DFT results

At the PBEsol level, zinc-blende BeTe (+1% biaxial strain in the (111) plane) shows an E(ε) − E(0) of 1.658 meV per atom and an average in-plane stress (tensile positive) of 1.389 GPa.

At the r²SCAN level, VMo5Ni2 intermetallic (No. 115) shows a cell volume per atom of 14 Å3/atom.

According to PBEsol, HfZr4Zn3 (P4/mmm) has a ρ(300 K) of 45 micro-ohm cm.

According to HSE06, Sr2PbO4-type Cd2SnO4 has a heat of formation of -1.4 eV per atom.

According to r²SCAN, Co4P4SeS3 (R3) (+1.2% biaxial strain in the (10-10) plane) has a lattice parameter c of 9.525 Å, a ρ of 5.378 g/cm3, a mean distance to the closest neighbouring atom of 2.205 Å, a min. Co–1NN distance of 2.215 Å, a maximum distance from Co to its first-shell neighbors of 2.346 Å and an εzz (z normal to the (10-10) plane) of -0.516 %.

At the r²SCAN level, the magnesium copper aluminum germanide Mg3CuAl3Ge2 (No. 189) shows a ρ(300 K) of 22 micro-ohm cm.

According to HSE06+D3(BJ), ZnSb2Te (R3m) has a calculated band-gap energy of 0.3 eV.

At the r²SCAN level, Al3Ga5Si4O20 (P1) shows an average distance from Ga to its 5 nearest neighbors of 1.929 Å.

According to PET-OMat-S (machine-learned potential), the mercury phosphide HgP2 (No. 33) (-0.75% uniaxial strain along [001]) has an E(ε) − E(0) of 0.239 meV per atom and a uniaxial stress (tension positive) of -0.427 GPa.

At the PBEsol level, β1-Cu3Al (+0.75% uniaxial strain along [111]) (remark: without LO-TO splitting) shows a highest optical phonon frequency at Γ of 299 cm⁻¹.

According to LDA, MoC (Cmcm) has a cell volume per atom of 11 Å3/atom.

According to HSE06+D3, NaAlP2Se6 (No. 5) has a cell volume per atom of 25 Å3/atom.

According to r²SCAN, the lanthanum yttrium oxide LaYO3 (No. 11) has a lowest optical phonon frequency at Γ (imaginary shown as negative) of 92.47 cm⁻¹.

According to LDA, chalcopyrite CuGaSe2 has a cell volume per atom of 21 Å3/atom. When it is measured, the volume is 21.76 Å³/atom (293 K, diffraction).

At the HSE06 level, the lanthanum yttrium molybdenum oxide La5YMo2O12 (No. 1) (remark: not the ground state) shows a largest local spin magnetic moment μ_spin of 2.029 μ_B and an energy of mixing ΔE_mix (reference states: Y3MoO6 and La3MoO6, both in space group R-3) of 6.497 meV per atom.

According to r2SCAN+D3(BJ)-ATM, NaAgAl2S2Te2 (No. 5) has a heat of formation of -0.9 eV per atom.

According to PBEsol+DMFT, CoPdCu intermetallic (No. 44) has a largest local d moment surviving at long times in the paramagnet of 1.720 μ_B and a largest instantaneous d-shell magnetic moment of 1.895 μ_B.

According to PET-OMAD-S (machine-learned potential), InGa2Al3As4Sb2 (No. 8) (-1.5% uniaxial strain along [100]) has an E(ε) − E(0) of 1.449 meV per atom and a uniaxial stress (tension positive) of -1.201 GPa.

At the LC-ωPBE level, CuAu-ordered CuInS2 (P-4m2) (+3% biaxial strain in the (110) plane) shows a calculated band-gap energy of 6.1 eV. Measurements on unstrained CuInS2 (chalcopyrite, I-42d) find a band gap of 1.53 eV (300 K).

According to LC-ωPBE, In2Al5P3As4 (No. 160) has a calculated band-gap energy of 5.7 eV.

At the M06-SX level, rock-salt MgTe (+3% biaxial strain in the (111) plane) shows a calculated band-gap energy of 1.0 eV. In the lab, unstrained MgTe (phase not stated) shows a band gap of 3.49 eV.

At the PET-OMat-S (machine-learned potential) level, the sodium silver indium chloride NaAg2InCl6 (No. 146) (remark: without LO-TO splitting) shows a highest optical phonon frequency at Γ of 251 cm⁻¹.

At the PBEsol level, oxide argyrodite Li6PO5Br (on the lattice of Li6PO5Cl) shows a lowest optical phonon frequency at Γ (imaginary shown as negative) of 84.76 cm⁻¹, a mean clamped-ion dielectric constant of 2.939, a long-wavelength refractive index n∞ averaged over polarisation directions of 1.714 and a birefringence n∥ − n⊥ relative to the optic axis of 0.000.

According to r²SCAN, Hg3S2Se (No. 186) has a ρ of 7.577 g/cm3, a mean distance to the closest neighbouring atom of 2.586 Å, a unit cell dimension a of 4.250 Å, a lattice parameter c of 20.87 Å and a ⟨dNN⟩ (Hg site, 4-fold coordination) of 2.606 Å.